Simulation summary

We ran PBE on GeSiSn2 [P3m1] (ε_[0001] = +1%, uniaxial) and found that its electronic density of states near the Fermi level (within about 0.2 eV) is 0.259 states/eV per atom and its uniaxial normal stress (compression negative) is 0.847 GPa.
We ran PBEsol on SbSn [Pmna] ((001) biaxial strain, ε = -3%) (remark: doubtful) and found that its strain energy is 12.20 meV/atom.
When CrCsP2Te7 [C2] is calculated with PW91, the net spin moment is 0.27 μB/atom.
When Al2GaN3 [I-4m2] is calculated with PBEsol, the mass density is 4.258 g/cm3, the mean nearest-neighbor separation is 1.903 Å, the unit-cell edge length a is 3.128 Å, the lattice parameter c is 13.21 Å and the average N-site bond length (4 nearest neighbors) is 1.913 Å.
When antiperovskite CFe3Ga (treated as non-magnetic) is calculated with WC (remark: doubtful), the electronic density of states near the Fermi level (within about 0.4 eV) is 1.232 states/eV per atom.
When AsLi6P [P-6m2] (+4.5% biaxial strain in (10-10), no Poisson relaxation) is calculated with SCAN, the average electron effective mass is 0.32 m₀.
When MgO2Zn [R-3m] is calculated with revPBE+D3(BJ)+U, the average volume per atom is 9.0 Å³ per atom.
We ran vdW-DF-cx on AlCoCuTi [P4mm] ((001) biaxial strain, ε = +0.8%) and found that its electronic density of states near the Fermi level (within about 0.2 eV) is 0.706 states/eV per atom and its Fermi velocity averaged over the Fermi surface is 3.030 10⁵ m/s.
We ran WC on Bi6PbTe10 [R-3m] and found that its theoretical minimum vertical band gap is 0.263 eV.
We ran PBEsol on 4H-Au [P6_3/mmc] (initial symmetry P63/mmc) and found that its mass density is 19.28 g/cm3, its mean nearest-neighbor separation is 2.865 Å, its unit-cell edge length a is 2.865 Å, its lattice parameter c is 9.547 Å and its shortest Au nearest-neighbor distance is 2.865 Å. In experiments on Au (Fm-3m), the density is 19.32 g/cm³ (cast).
We ran PBEsol on Ge5Sn7 [P3m1] and found that its theoretical band gap is 0.00 eV.
When wurtzite CSn is calculated with PBE, the E_form is 0.75 eV per atom.
We ran HSE06 on CdS2Se2Zn3 [R3m] ((11-20) biaxial strain, ε = +1.2%) and found that its theoretical minimum vertical band gap is 2.235 eV.
We ran PBE on FeO3Sb [R3m] (ε = +1.5% along [0001], all other strain components zero) and found that its net spin moment is 0.00 μB/atom.
When rock-salt TaC [Fm-3m] (+0.75% uniaxial strain along [111]) is calculated with LDA (remark: doubtful: it includes the strain energy of another functional's geometry), the strain energy is 2.405 meV/atom.
When hexagonal perovskite Cl3CsMg (ε_[0001] = +1.5%, uniaxial) is calculated with PBE, the theoretical minimum vertical band gap is 5.063 eV. Measurements on unstrained Cl3CsMg (P63/mmc) find a band gap of 8.5 eV.
When gamma-ZrH [P42/mmc] is calculated with PET-OMat-S (machine-learned potential), the frequency of the lowest Γ-point optical mode (negative values denote imaginary frequencies) is 150.3 cm^-1.
We ran MACE-MPA-0 (machine-learned potential) on C3NbTaTi [I4mm] (ε_[110] = +0.5%, uniaxial) and found that its average volume per atom is 11.0 Å³ per atom.
We ran HSE06@PBE on wurtzite AsGa (ε_[1-100] = -2.4%, uniaxial) and found that its theoretical minimum vertical band gap is 1.050 eV. When unstrained AsGa (sphalerite, F-43m) is measured, the band gap is 1.43 eV (at Γ).
When BiGaInSb [R3m] (+3% biaxial strain in (10-10), no Poisson relaxation) is calculated with PBEsol (remark: doubtful), the strain energy is 16.31 meV/atom.
We ran LAK on NbO5V [Cm] (+3% biaxial strain in (001), no Poisson relaxation) and found that its average electron effective mass is 3.20 m₀.
When InGa2AlO6 [R3] is calculated with PBEsol, the theoretical minimum vertical band gap is 2.422 eV.
When a sheet of SbI3 is calculated with HSE06@PBE, the theoretical minimum vertical band gap is 3.000 eV.
When AlAsInP [Pmm2] is calculated with PET-OMat-S (machine-learned potential), the compression modulus is 63 GPa.